Simulation summary

When La6FeTe8 (No. 82) is calculated with r²SCAN+rVV10, the calculated bandgap is 0.12 eV.
When Zn2Ge3Ta2O13 (No. 2) is calculated with r2SCAN meta-GGA, the calculated bandgap is 3.20 eV.
We ran r2SCAN meta-GGA on LiCu3Zr2O6 (No. 193) and found that its calculated bandgap is 2.52 eV.
When P4O6 (P21/m) is calculated with HSE06 hybrid DFT, the calculated bandgap is 4.70 eV.
When Sr2WO5 (P21/c) is calculated with HSE06 hybrid DFT, the calculated bandgap is 4.02 eV. Experiment gives Sr2WO5 (Pna21) a band gap of 4.0 eV (powder, UV-vis diffuse reflectance).
We ran HSE06 hybrid DFT on ZrO2 (zirconium dioxide) (No. 11) and found that its calculated bandgap is 5.62 eV. In experiments on ZrO2 (phase not stated), the band gap is 5.8 eV (gate oxide).
We ran HSE06 hybrid DFT on Ga2Nb11O18 (P-1) and found that its calculated bandgap is 0.56 eV.
We ran HSE06 hybrid DFT on HgIn4Ge4Si5As6 (No. 9) and found that its calculated bandgap is 0.93 eV.
We ran r²SCAN+rVV10 on BaThSbS (No. 160) and found that its calculated bandgap is 0.00 eV.
We ran DD-r²SCANH with spin-orbit coupling on ZnH(OH) (No. 156) and found that its calculated bandgap is 5.09 eV.
We ran DD-RSH-CAM with spin-orbit coupling on CuBeGePN4 (No. 82) and found that its calculated bandgap is 3.68 eV.
When CuGa15As15At (No. 8) is calculated with r²SCANh, the calculated bandgap is 1.08 eV.
We ran HSE06 hybrid DFT on ε-InSe (P-6m2) and found that its calculated bandgap is 0.99 eV. In experiments on it, the band gap is 1.31 eV (4 K, near-band-edge photoluminescence peak).
When Ba2NdAlO5 (No. 4) is calculated with HSE06 hybrid DFT (remark: 4f levels left out), the calculated bandgap is 5.37 eV.
When GaSiAsTe2 (No. 9) is calculated with HSE06 hybrid DFT, the calculated bandgap is 1.11 eV.
When La4GeSe3 (No. 139) is calculated with r2SCAN meta-GGA, the calculated bandgap is 0.00 eV.
We ran HSE06 hybrid DFT on Bi23MoAs8Te24 (No. 8) and found that its calculated bandgap is 0.49 eV.
We ran r2SCAN meta-GGA on MgAuGa2 (No. 186) (without spin polarization) and found that its calculated bandgap is 0.00 eV.
We ran HSE06 hybrid DFT on BiAl(BO3)2 (No. 167) and found that its calculated bandgap is 5.54 eV.
We ran HSE06 hybrid DFT on Li2CaGd4Mg4Si4O16F8 (No. 98) and found that its calculated bandgap is 5.90 eV.
When KTbS2 (No. 166) is calculated with HSE06 hybrid DFT (remark: 4f levels left out), the calculated bandgap is 3.23 eV.
We ran HSE06 hybrid DFT on PbMgSe2 (R-3m) and found that its calculated bandgap is 0.93 eV.
We ran DD-r²SCANH on Ca4H5(NH)(NH2) (No. 8) and found that its calculated bandgap is 3.38 eV.
We ran r²SCAN+rVV10 on CsHfV12Sn7Sb7 (P-6m2) and found that its calculated bandgap is 0.00 eV.